Calculated properties

GaSc3AlN5 (space group Cm) was studied in HSEsol, where its calculated electronic band gap equals 1.9 eV.
Within PBEsol0, ordered Cd0.25Hg0.25Zn0.5S (space group No. 156) (+1.2% biaxial strain in the (0001) plane) is found to have a calculated electronic band gap of 2.2 eV.
indium gold oxide (InAuO) (space group No. 67) (at 12 GPa) was studied in LAK, where its calculated electronic band gap equals 0.0 eV.
Within PBEsol, titanium tantalum carbide (TiTaC2) (space group No. 10) (-0.75% uniaxial strain along [001]) is found to have a calculated electronic band gap of 0.0 eV.
Within PBEsol, ordered Fe3Ge0.5Si0.5 (space group No. 123) (-1% biaxial strain in the (001) plane) is found to have a calculated electronic band gap of 0.0 eV.
Within PBEsol, half-Heusler NiScSb is found to have a calculated electronic band gap of 0.3 eV. Experiment gives it a band gap of 0.38 eV (Arrhenius fit of resistivity).
InTaO4 (space group P-4m2) was studied in PBEsol, where its calculated electronic band gap equals 2.7 eV.
Within PBE, CuInAl4S8 (space group R3m) is found to have a calculated electronic band gap of 1.0 eV.
ordered Hf0.25Ti0.75O2 (space group No. 8) was studied in HSE06, where its calculated electronic band gap equals 3.5 eV.
Within optB88-vdW, CsSbP2O8 (space group No. 147) (+0.8% uniaxial strain along [0001]) is found to have a calculated electronic band gap of 2.5 eV.
CdSbBiS (space group No. 129) (at 3 GPa) was studied in r2SCAN, where its calculated electronic band gap equals 0.0 eV.
Within PBE+D3(BJ), tin magnesium oxide (SnMgO2) (space group No. 99) is found to have a calculated electronic band gap of 1.5 eV.
Within HSEsol, HfC (space group P3m1) is found to have a calculated electronic band gap of 0.0 eV.
Within LDA, Si2CGe (space group No. 8) (+3% uniaxial strain along [100]) is found to have a calculated electronic band gap of 0.0 eV.
ordered ScTaAl1.5Ga0.5Si2 (space group No. 5) (-3% biaxial strain in the (001) plane) was studied in PBEsol, where its calculated electronic band gap equals 0.0 eV.
A15 Cr3Ga (space group Pm-3n) (on the lattice of V3Ga) was studied in PBE, where its calculated electronic band gap equals 0.0 eV.